Simulation summary

| formula | symmetry | case | theory | remark | result | measured |
|---|---|---|---|---|---|---|
| orthorhombic silver(I) selenate (Ag2SeO4) | #70 | - | r²SCAN+rVV10 | - | shear modulus 10 GPa; Young's modulus 30 GPa | - |
| orthorhombic Ta2CoB2(1 1 2) surface | #71 | - | DFT-r2SCAN | - | surface energy 3.25 J/m2 | - |
| BaCaPb | Pnma | - | rev-vdW-DF2 | - | theoretical band gap 0.24 eV | - |
| monoclinic Cu2HgSiSe2S2 | #5 | - | DFT-HSE06 | - | theoretical least direct gap 1.23 eV; theoretical band gap with spin-orbit coupling 1.22 eV | - |
| tetragonal Al2TeSe2 | #109 | - | AFQMC on the volume (with the RPA's size correction) | - | bulk modulus by AFQMC 27.2 GPa; volume by AFQMC 28.19 Å³ per atom; correction by AFQMC to the volume -2.6 % | - |
| rhombohedral BiInO2 | #166 | - | DFT-HSE06 | - | theoretical band gap 0.00 eV | - |
| orthorhombic Hf2AlSi | #38 | - | derived from the RPA on the volume (on r²SCAN's orbitals) | - | density by the RPA 9.553 g/cm³ | - |
| orthorhombic BaEr2CoO5 | #71 | - | r²SCAN+U | - | density 8.35 g/cm³; energy above competing phases 17 meV/atom | - |
| tetragonal ZnAl2GeN4 | #121 | - | AFQMC on cohesion (against r²SCAN) | - | correction by AFQMC to the cohesive energy 0.04 eV per atom | - |
| trigonal BaCa2As2 | #164 | - | DFT-HSE06 | - | theoretical least direct gap 2.21 eV; theoretical band gap with spin-orbit coupling 2.01 eV | - |
| Nb2V3Si | P63/mmc | - | DFT-r2SCAN | - | bulk modulus 198 GPa | - |
| triclinic CaAs2P | #2 | - | r²SCAN+rVV10 | - | bulk modulus 51 GPa | - |
| orthorhombic In4SnO7 | #31 | - | GW (G₀W₀@HSE06) | - | theoretical band gap 2.97 eV | - |
| monoclinic Co2PS3 | #4 | - | r²SCAN+DMFT at 600 K with a fixed double counting | - | magnetic ions' share of the states at the poorer edge of the gap by DMFT, taken as 0 if there is no gap or a wide band sets it 0.00 %; mean lasting moment of the Co atoms by DMFT 0.38 μB | - |
| tetragonal Ti5AlSb2(0 0 1) surface | #140 | - | DFT-r2SCAN | - | work function 3.66 eV | - |
| pyrochlore neodymium tin oxide | - | - | DFT-HSE06 | 4f levels left out | theoretical least direct gap 4.44 eV | band gap 3.5 eV (pyrochlore) |
| tetragonal Zr3Pd4Sb4 | #121 | - | HSE06 with spin-orbit coupling | - | excess of the least direct gap over the band gap by HSE06 with spin-orbit coupling 0.41 eV; narrowing of HSE06's band gap by spin-orbit coupling 0.04 eV | - |
| tetragonal Fe14GaSi | #123 | - | PBEsol+DMFT at 600 K with a fixed double counting, paramagnetic | - | paramagnet's gap by DMFT 0.0 eV; mass enhancement by DMFT 3.88; electronic heat capacity coefficient γ by DMFT, per formula unit 353.6 mJ/(mol K²); largest instantaneous local moment along one axis by DMFT 2.39 μB; paramagnet's largest lasting local moment along one axis by DMFT 1.80 μB | - |
| Ni2V4O9 | Cc | - | a test of r²SCAN+U's magnetic order (no splitting calculated) | not an altermagnet | mean altermagnetic splitting in HSE06 0.000 eV | - |
| tetragonal LaScGe | #139 | spin-restricted | DFT-r2SCAN | - | density 5.48 g/cm³; cohesive energy 4.75 eV/atom; states at Fermi level 1.23 per eV per atom | - |
| triclinic C11H15BF2(0 0 1) surface | #2 | - | r²SCAN+rVV10 | - | surface energy 0.12 J/m2 | - |
| monoclinic Na3Cu2FeO6 | #12 | - | r²SCAN+U | - | theoretical band gap 0.74 eV | - |
| TbCrSe3 | Pnma | double counting: following, kelvin: 600 | r²SCAN+DMFT at 600 K | 4f levels left out | magnetic ions' share of the states at the poorer edge of the gap by DMFT, taken as 0 if there is no gap or a wide band sets it 25 % | - |
| B2 HfCo(2 1 1) surface | - | - | DFT-r2SCAN | - | work function 3.79 eV | - |
| CdIn2SiAs4 | I-42m | - | DFT-r2SCAN | - | shear modulus 31 GPa; Young's modulus 80.6 GPa | - |
| tetragonal BaCa2Ti2O7 | #139 | - | DFT-r2SCAN | - | shear modulus 96 GPa; Young's modulus 239 GPa | - |
| trigonal ScInTe3 | #156 | - | optB86b-vdW | - | formation energy -0.74 eV/atom | - |
| YPd2Al | P63/mmc | - | DFT-r2SCAN | - | density 7.30 g/cm³; energy above competing phases -9 meV/atom; cohesive energy 4.94 eV/atom; states at Fermi level 0.54 per eV per atom | - |
| Al4SiC4 | P63mc | - | DFT-r2SCAN | - | theoretical band gap 1.47 eV | band gap 2.4 eV (hexagonal, single crystal, UV-Vis-NIR transmittance) |
| CaMnSi2O6 | C2/c | - | r²SCAN+U | - | magnetic moment 0.00 μB/atom | - |
| monoclinic Li2Ta3N5(0 1 0) surface | #12 | - | DFT-r2SCAN | - | surface energy 1.22 J/m2 | - |
| rhombohedral CdAlSbTe | #160 | - | AMSET (on r²SCAN's bands) | - | mobility of electrons in the cell 1175.7 cm²/(V s); mobility of holes in the cell 152.7 cm²/(V s) | - |